Computed values

At the DFT (PBEsol) level, shandite (Ni3Pb2S2) shows a phonon-limited resistivity at 300 K along the best direction of 86.24 μΩ cm, a ratio of the highest to the lowest resistivity by direction of 1.15, a phonon-limited resistivity at 77 K by Ziman's formula of 18.21 μΩ cm, a rise of the phonon-limited resistivity with temperature at 300 K of 0.36 % per K, a Drude lifetime of the electrons at 300 K of 13.4 fs and a plasma energy in PBEsol of 1.97 eV. At the r2SCAN meta-GGA level, hexagonal dihafnium sulfide (Hf2S) [No. 194] shows a phonon-limited resistivity at 300 K along the best direction of 41.54 μΩ cm. At the DFT (PBEsol) level, hexagonal P1 Pt1 Sr1 [No. 194] shows a phonon-limited resistivity at 300 K along the best direction of 23.98 μΩ cm, a ratio of the highest to the lowest resistivity by direction of 17.15, a phonon-limited resistivity at 77 K by Ziman's formula of 6.40 μΩ cm, a rise of the phonon-limited resistivity with temperature at 300 K of 0.36 % per K, a Drude lifetime of the electrons at 300 K of 5.6 fs and a plasma energy in PBEsol of 4.99 eV. At the DFT (PBEsol) level, cubic thorium monophosphide (ThP) [No. 225] shows a phonon-limited resistivity at 300 K along the best direction of 11.82 μΩ cm, a ratio of the highest to the lowest resistivity by direction of 1.00, a phonon-limited resistivity at 77 K by Ziman's formula of 1.84 μΩ cm, a rise of the phonon-limited resistivity with temperature at 300 K of 0.37 % per K, a Drude lifetime of the electrons at 300 K of 13.3 fs and a plasma energy in PBEsol of 5.57 eV. At the r2SCAN meta-GGA level, LiNi2P2 [I4/mmm] shows a phonon-limited resistivity at 300 K along the best direction of 18.59 μΩ cm, a ratio of the highest to the lowest resistivity by direction of 1.20, a phonon-limited resistivity at 77 K by Ziman's formula in r2SCAN of 2.74 μΩ cm, a rise of the phonon-limited resistivity with temperature at 300 K in r2SCAN of 0.39 % per K, a Drude lifetime of the electrons at 300 K in r2SCAN of 11.4 fs and a plasma energy in r2SCAN of 4.52 eV. At the r2SCAN meta-GGA level, hexagonal Ac1 Cs1 Hg4 [No. 191] shows a phonon-limited resistivity at 300 K along the best direction of 36.64 μΩ cm, a ratio of the highest to the lowest resistivity by direction of 6.28, a phonon-limited resistivity at 77 K by Ziman's formula in r2SCAN of 12.27 μΩ cm, a rise of the phonon-limited resistivity with temperature at 300 K in r2SCAN of 0.34 % per K, a Drude lifetime of the electrons at 300 K in r2SCAN of 7.4 fs and a plasma energy in r2SCAN of 3.61 eV. According to DFT (PBEsol), tetragonal Ag1 Au1 [No. 129] has a phonon-limited resistivity at 300 K along the best direction of 2.22 μΩ cm, a ratio of the highest to the lowest resistivity by direction of 1.23, a phonon-limited resistivity at 77 K by Ziman's formula of 0.49 μΩ cm, a rise of the phonon-limited resistivity with temperature at 300 K of 0.345 % per K, a Drude lifetime of the electrons at 300 K of 28.0 fs and a plasma energy in PBEsol of 8.59 eV. Experimentally, Au0.5Ag0.5 (alloy, Fm-3m) has a plasma energy of 9.02 eV (film, Drude term of a Drude plus two-critical-point model). According to r2SCAN meta-GGA, Hf2GeTeSe [R3m] has a phonon-limited resistivity at 300 K along the best direction of 20.05 μΩ cm, a ratio of the highest to the lowest resistivity by direction of 5.69, a phonon-limited resistivity at 77 K by Ziman's formula in r2SCAN of 4.53 μΩ cm, a rise of the phonon-limited resistivity with temperature at 300 K in r2SCAN of 0.359 % per K, a Drude lifetime of the electrons at 300 K in r2SCAN of 15.9 fs and a plasma energy in r2SCAN of 3.34 eV. At the DFT (PBEsol) level, Zr2Pt [I4/mmm] shows a phonon-limited resistivity at 300 K along the best direction of 16.34 μΩ cm, a ratio of the highest to the lowest resistivity by direction of 1.02, a phonon-limited resistivity at 77 K by Ziman's formula of 3.29 μΩ cm, a rise of the phonon-limited resistivity with temperature at 300 K of 0.348 % per K, a Drude lifetime of the electrons at 300 K of 11.7 fs and a plasma energy in PBEsol of 5.04 eV. According to DFT (PBEsol), cubic Bi2 Pd1 [No. 225] has a phonon-limited resistivity at 300 K along the best direction of 9.81 μΩ cm, a ratio of the highest to the lowest resistivity by direction of 1.00, a phonon-limited resistivity at 77 K by Ziman's formula of 2.11 μΩ cm, a rise of the phonon-limited resistivity with temperature at 300 K of 0.342 % per K, a Drude lifetime of the electrons at 300 K of 14.6 fs and a plasma energy in PBEsol of 5.85 eV. According to DFT (PBEsol), cubic Ga1 Ni1 Si1 [No. 216] has a phonon-limited resistivity at 300 K along the best direction of 7.34 μΩ cm, a ratio of the highest to the lowest resistivity by direction of 1.00, a phonon-limited resistivity at 77 K by Ziman's formula of 0.93 μΩ cm, a rise of the phonon-limited resistivity with temperature at 300 K of 0.38 % per K, a Drude lifetime of the electrons at 300 K of 11.5 fs and a plasma energy in PBEsol of 7.61 eV. According to DFT (PBEsol), LiCu2S2 [P-4m2] has a phonon-limited resistivity at 300 K along the best direction of 27.31 μΩ cm, a ratio of the highest to the lowest resistivity by direction of 8.56, a phonon-limited resistivity at 77 K by Ziman's formula of 5.00 μΩ cm, a rise of the phonon-limited resistivity with temperature at 300 K of 0.38 % per K, a Drude lifetime of the electrons at 300 K of 18.5 fs and a plasma energy in PBEsol of 2.61 eV. According to DFT (PBEsol), hexagonal La1 Ni1 P1 [No. 194] has a phonon-limited resistivity at 300 K along the best direction of 27.12 μΩ cm, a ratio of the highest to the lowest resistivity by direction of 2.68, a phonon-limited resistivity at 77 K by Ziman's formula of 5.08 μΩ cm, a rise of the phonon-limited resistivity with temperature at 300 K of 0.37 % per K, a Drude lifetime of the electrons at 300 K of 18.9 fs and a plasma energy in PBEsol of 2.75 eV. According to DFT (PBEsol), Li2AuSn [F-43m] has a phonon-limited resistivity at 300 K along the best direction of 9.96 μΩ cm, a ratio of the highest to the lowest resistivity by direction of 1.00, a phonon-limited resistivity at 77 K by Ziman's formula of 1.85 μΩ cm, a rise of the phonon-limited resistivity with temperature at 300 K of 0.36 % per K, a Drude lifetime of the electrons at 300 K of 10.7 fs and a plasma energy in PBEsol of 6.76 eV. At the DFT (PBEsol) level, MoPt2-type VPt2 [Immm] shows a phonon-limited resistivity at 300 K along the best direction of 7.61 μΩ cm, a ratio of the highest to the lowest resistivity by direction of 4.49 and a resistivity at 300 K of a square wire 8 nm wide of 11.5 μΩ cm. According to DFT (PBEsol), cubic Hf2 Ir1 Tc1 [No. 225] has a phonon-limited resistivity at 300 K along the best direction of 6.83 μΩ cm, a ratio of the highest to the lowest resistivity by direction of 1.00, a phonon-limited resistivity at 77 K by Ziman's formula of 0.95 μΩ cm, a rise of the phonon-limited resistivity with temperature at 300 K of 0.367 % per K, a Drude lifetime of the electrons at 300 K of 49.7 fs and a plasma energy in PBEsol of 3.79 eV. According to DFT (PBEsol), rhombohedral F1 Na2 Pd1 [No. 166] has a phonon-limited resistivity at 300 K along the best direction of 9.06 μΩ cm, a ratio of the highest to the lowest resistivity by direction of 13.23, a phonon-limited resistivity at 77 K by Ziman's formula of 2.81 μΩ cm, a rise of the phonon-limited resistivity with temperature at 300 K of 0.35 % per K, a Drude lifetime of the electrons at 300 K of 22.3 fs and a plasma energy in PBEsol of 4.09 eV. According to DFT (PBEsol), tetragonal Ba1 Pt1 Sn3 [No. 107] has a phonon-limited resistivity at 300 K along the best direction of 18.69 μΩ cm, a ratio of the highest to the lowest resistivity by direction of 1.43, a phonon-limited resistivity at 77 K by Ziman's formula of 4.21 μΩ cm, a rise of the phonon-limited resistivity with temperature at 300 K of 0.346 % per K, a Drude lifetime of the electrons at 300 K of 13.3 fs and a plasma energy in PBEsol of 4.21 eV. At the DFT (PBEsol) level, CaMg2Au4 [I4/mmm] shows a phonon-limited resistivity at 300 K along the best direction of 9.19 μΩ cm, a ratio of the highest to the lowest resistivity by direction of 1.34, a phonon-limited resistivity at 77 K by Ziman's formula of 2.04 μΩ cm, a rise of the phonon-limited resistivity with temperature at 300 K of 0.35 % per K, a Drude lifetime of the electrons at 300 K of 16.1 fs and a plasma energy in PBEsol of 5.50 eV. At the DFT (PBEsol) level, hexagonal rhodium monoboride shows a phonon-limited resistivity at 300 K along the best direction of 5.74 μΩ cm, a ratio of the highest to the lowest resistivity by direction of 1.53, a phonon-limited resistivity at 77 K by Ziman's formula of 0.88 μΩ cm, a rise of the phonon-limited resistivity with temperature at 300 K of 0.41 % per K, a Drude lifetime of the electrons at 300 K of 28.4 fs and a plasma energy in PBEsol of 4.81 eV. According to DFT (PBEsol), tetragonal Cu4 Po1 Rb1 S2 [No. 123] has a phonon-limited resistivity at 300 K along the best direction of 29.98 μΩ cm, a ratio of the highest to the lowest resistivity by direction of 14.14, a phonon-limited resistivity at 77 K by Ziman's formula of 9.44 μΩ cm, a rise of the phonon-limited resistivity with temperature at 300 K of 0.34 % per K, a Drude lifetime of the electrons at 300 K of 12.7 fs and a plasma energy in PBEsol of 2.98 eV. At the DFT (PBEsol) level, tetragonal Al1 P1 Pt5 [No. 123] shows a phonon-limited resistivity at 300 K along the best direction of 14.90 μΩ cm, a ratio of the highest to the lowest resistivity by direction of 1.57, a phonon-limited resistivity at 77 K by Ziman's formula of 3.94 μΩ cm, a rise of the phonon-limited resistivity with temperature at 300 K of 0.35 % per K, a Drude lifetime of the electrons at 300 K of 27.6 fs and a plasma energy in PBEsol of 3.00 eV. According to r2SCAN meta-GGA, InP3 [R-3m] has a phonon-limited resistivity at 300 K along the best direction of 71.06 μΩ cm, a ratio of the highest to the lowest resistivity by direction of 1.16, a phonon-limited resistivity at 77 K by Ziman's formula in r2SCAN of 11.47 μΩ cm, a rise of the phonon-limited resistivity with temperature at 300 K in r2SCAN of 0.379 % per K, a Drude lifetime of the electrons at 300 K in r2SCAN of 21.2 fs and a plasma energy in r2SCAN of 1.71 eV. At the r2SCAN meta-GGA level, MnP-type RhSb shows a phonon-limited resistivity at 300 K along the best direction of 25.12 μΩ cm.